| compound | symmetry | system | theory | mean atomic volume [Å³/atom] | observed |
|---|---|---|---|---|---|
| In$_3$Y$_3$Sc$_2$O$_{12}$ | R3 | - | GGA-PBEsol | 13 | - |
| NiCdS$_2$ | Fd-3m | - | r²SCAN | 16 | - |
| SnPbO$_3$ | I4/m | -1% equibiaxial strain in (001) | GGA-PBEsol | 17 | unstrained SnPbO3 (Fd-3m): volume 15.39 Å³/atom (diffraction) |
| Ga$_3$PAs$_2$ | Imm2 | - | PET-OMAD-S (machine-learned potential) | 22 | - |